Computed values

With PET-OMat-S (machine-learned potential), we obtain for CsCaI2Br in Pmmm, orthorhombic (+1% biaxial strain in the (001) plane) a volume of 44.8 Å³ per atom.

Calculations on FeCo2Ni in P2/m, monoclinic with PET-OMat-S (machine-learned potential) yield a volume of 11.0 Å³ per atom.

With DFT (r2SCAN), we obtain for Pb2InNbO6 in Amm2, orthorhombic a volume of 14.5 Å³ per atom.

As measured, BiScO3 (C2) has a volume of 13.73 Å³/atom (diffraction). With SevenNet-0 (machine-learned potential), we obtain for BiScO3 in P3m1, trigonal a volume of 13.9 Å³ per atom.

Calculations on SiC7 in P-43m, cubic with revTPSS yield a volume of 6.9 Å³ per atom.

Calculations on Ru3Rh in P-6m2, hexagonal with DFT-PBE yield a volume of 13.8 Å³ per atom.

Calculations on ordered Sn0.5Ge0.5 in F-43m, cubic (+3% biaxial strain in the (001) plane) with PET-OMAD-S (machine-learned potential) yield a volume of 29.3 Å³ per atom.

Calculations on MnCrGe2 in Fm-3m, cubic with DFT (LDA) yield a volume of 12.2 Å³ per atom.

With PET-OMat-S+D3(BJ) (machine-learned potential), we obtain for ordered CdSe0.75S0.25 in P-43m, cubic a volume of 27.8 Å³ per atom.

Experimentally, unstrained BiVO4 (Pbcn) has a volume of 13.51 Å³/atom (diffraction). Calculations on tetragonal scheelite BiVO4 (-1.5% uniaxial strain along [110]) with SevenNet-l3i5 (machine-learned potential) yield a volume of 13.1 Å³ per atom.

With DFT-PBEsol, we obtain for VTiN2 in P-3m1, trigonal a volume of 9.1 Å³ per atom.

In experiments on CaO (Fm-3m), the volume is 13.92 Å³/atom (300 K, diffraction). Calculations on B1 CaO with PBE+D3(BJ) yield a volume of 13.8 Å³ per atom.

With DFT-PBEsol, we obtain for Hf3ZrO8 in Pm-3m a volume of 10.7 Å³ per atom.

In experiments on unstrained HfO2 (P21/c), the volume is 11.53 Å³/atom (diffraction). Calculations on monoclinic HfO2 (+2.4% uniaxial strain along [010]) with DFT-PBE yield a volume of 11.9 Å³ per atom.

With DFT (r2SCAN), we obtain for TaP in I41md a volume of 15.8 Å³ per atom.

Calculations on ordered MnNi2In0.5Ga0.5 in R-3m, rhombohedral (-1.2% uniaxial strain along [1-100]) with PET-OMat-S (machine-learned potential) yield a volume of 12.9 Å³ per atom.

Calculations on Y2Sc3N5 in R-3m, rhombohedral (-1% uniaxial strain along [0001]) with PET-OMAD-S (machine-learned potential) yield a volume of 12.3 Å³ per atom.

With PET-OMAD-S+D3(BJ) (machine-learned potential), we obtain for ordered W0.25Mo0.75S2 in Pmm2, orthorhombic a volume of 16.3 Å³ per atom.

With GFN1-xTB (tight binding), we obtain for Ga2AlP3 in Cm, monoclinic (Cm order with 39% unlike pairs) a volume of 22.1 Å³ per atom.

In the lab, AsI3 (R-3) shows a volume of 40.19 Å³/atom (diffraction). Calculations on AsI3 in R-3, rhombohedral with PBE+D3(BJ) yield a volume of 36.2 Å³ per atom.

With DFT-PBEsol, we obtain for W6MoN7 in P-6m2, hexagonal a volume of 10.0 Å³ per atom.

Calculations on GaAlAsSb in P3m1 (at 4 GPa) with MACE-MPA-0 (machine-learned potential) yield a volume of 25.0 Å³ per atom.

With DFT (r2SCAN), we obtain for CaMnO3 in Pnma (remark: not the ground state) a volume of 10.4 Å³ per atom.

Calculations on Ni3Cu3Sn2 in R-3m, rhombohedral with MACE-MPA-0 (machine-learned potential) yield a volume of 13.7 Å³ per atom.

With DFT (LDA), we obtain for TiTaNbN3 in C2, monoclinic a volume of 10.0 Å³ per atom.

Calculations on HfZrTiN3 in P3m1, trigonal with DFT (r2SCAN) yield a volume of 11.1 Å³ per atom.

With DFT-PBEsol, we obtain for Co2PtNiSi4 in Pm a volume of 12.4 Å³ per atom.

With GFN1-xTB (tight binding), we obtain for ordered Sn0.25Ge0.125Si0.625 in Cm, monoclinic (+1.6% uniaxial strain along [001]) a volume of 24.4 Å³ per atom.

Experiment gives CdTe (F-43m) a volume of 34.01 Å³/atom (diffraction). With PBE+D4, we obtain for zinc-blende CdTe in F-43m a volume of 35.1 Å³ per atom.

In the lab, MgS (Fm-3m) shows a volume of 17.61 Å³/atom (diffraction). With DFT (r2SCAN), we obtain for MgS in F-43m, cubic a volume of 22.7 Å³ per atom.

Calculations on WHfC2 in R-3m, rhombohedral with DFT-PBEsol yield a volume of 11.1 Å³ per atom.

With DFT (LDA), we obtain for InScO3 in Cm a volume of 12.2 Å³ per atom.